Simulation summary

According to HSE06, V2ZnO6 (space group C2/m, No. 12) has a calculated band gap Eg of 4.15 eV. Measurements on it find a band gap of 2.09 eV (powder, diffuse reflectance).
At the r2SCAN level, WCo2Zn (space group Fm-3m) shows a V/N of 12.3 Å3/atom.